tetragonal MgBeZn2O4 (I-42m) by DFT (r2SCAN) → calculated electronic band gap 2.76 eV
tetragonal LaYGa2(110) surface (P4/mmm), 20.5 Å film by DFT (r2SCAN) → calculated electronic band gap 0.00 eV
MoIrAl (Imma) by hybrid DFT (HSE06) → calculated electronic band gap 0.00 eV
orthorhombic Hg2ZnS3(010) surface (Cmc2_1), 10.5 Å film by WC → calculated electronic band gap 0.90 eV
monoclinic BaAs3 (C2/m) by revTPSS → calculated electronic band gap 0.00 eV
Y3Au5 (P-62m) by DFT (LDA) → calculated electronic band gap 0.00 eV
tetragonal V8Cr(100) surface (I4/mmm), 8.8 Å film by HSE03 → calculated electronic band gap 0.00 eV
tetragonal SrIr2Ge2 (I4/mmm) by HISS → calculated electronic band gap 0.00 eV
monoclinic Pb3SSe2 (P2_1/m) by DFT (PBEsol) (remark: doubtful: the gap is so narrow that the bands may be crossed or inverted) → calculated electronic band gap 0.12 eV
In2Ga2S3Se3 (C2) by vdW-DF-cx → calculated electronic band gap 0.00 eV
Zn2SiO4 (I-42m), (101) surface, 12.1 Å film by HSE12 → calculated electronic band gap 5.14 eV; vs experimental value: bulk Zn2SiO4 (willemite, R-3): band gap 5.4 eV
tetragonal GeTe2 (I-42d) by HSEsol+SOC → calculated electronic band gap 0.00 eV; vs experimental value: GeTe2 (phase not stated): optical gap 0.82 eV (film, annealed at 100 °C, partly crystallised, Tauc plot)
tetragonal Ru4RhAl5(110) surface (P4/m), 9.4 Å film by hybrid DFT (HSE06) → calculated electronic band gap 0.00 eV
monoclinic Pb4SnS5(010) surface (C2/m), 4.1 Å film by N12-SX → calculated electronic band gap 2.34 eV; vs experimental value: bulk Pb0.8Sn0.2S (alloy, Pnma): band gap 1.22 eV (295 K, diffuse reflectance)
monoclinic WReS3Se (Cm), free-standing 2D crystal, 2 layers by DFT (r2SCAN) → calculated electronic band gap 0.00 eV
TiCoNi2Al2 (Cmmm), (010) surface, 6.2 Å film by hybrid DFT (HSE06) → calculated electronic band gap 0.00 eV